[r2SCANh] russellite Bi2WO6, with r2SCAN cell and atomic positions: calculated lowest direct bandgap = 3.26 eV
[HSE06+D3] cubic Laves phase HoIr2: a-axis length = 7.399 Å [measured: a = 7.503 Å (diffraction)]
[r2SCAN] zircon-type ZrSiO4: orientation-averaged shear modulus G = 106 GPa, isotropic Young's modulus = 276 GPa, ν (polycrystalline) = 0.297, elastic tensor component C11 = 417 GPa, elastic tensor component C12 = 66.3 GPa, elastic tensor component C13 = 154 GPa [measured: shear modulus = 108.92 GPa (zircon, single crystal, 298 K, Hill average from single-crystal elastic constants, ultrasonic pulse), Young's modulus = 165 GPa (zircon, ceramic, 298 K), Poisson's ratio = 0.25 (zircon, 298 K), C11 = 426.8 GPa (single crystal, 295 K, adiabatic), C12 = 70.3 GPa (zircon), C13 = 152 GPa (single crystal, 295 K, adiabatic)]
[r2SCAN0] delta-TaN (Fm-3m): average volume per atom = 10.4 A^3/atom [measured: TaN (P6/mmm): volume = 11.28 Å³/atom (diffraction)]